Computed values

Compound, Symmetry, Case, experiment, Theory, Calculated min. direct gap [eV]
Sn₃Si₅, P4̄3m, +1.2% uniaxial strain along [111], -, PBEsol, 0.482
GeBi₂Te₄, R3̄m, -, band gap 0.23 eV, HSE06, 0.860
AlBNAs, P6̄m2, on the lattice of AlBNP, -, PBE0, 1.511
TiSF2, P4/mmm, on the lattice of HfSF2, -, PBEsol, 0.222
Ta₂O₅, Pmm2, -, "Ta2O5 (Amm2): band gap 4.0 eV (powder, diffuse reflectance)", LDA, 2.578
TaAlCa₂O₆, P4/mmm, -, -, HSE06@PBE, 4.182
TiHfO₄, Pnc2, -, -, PBE0, 5.499
chalcopyrite MgSiP2, I-42d, -, band gap 2.2 eV, WC, 1.152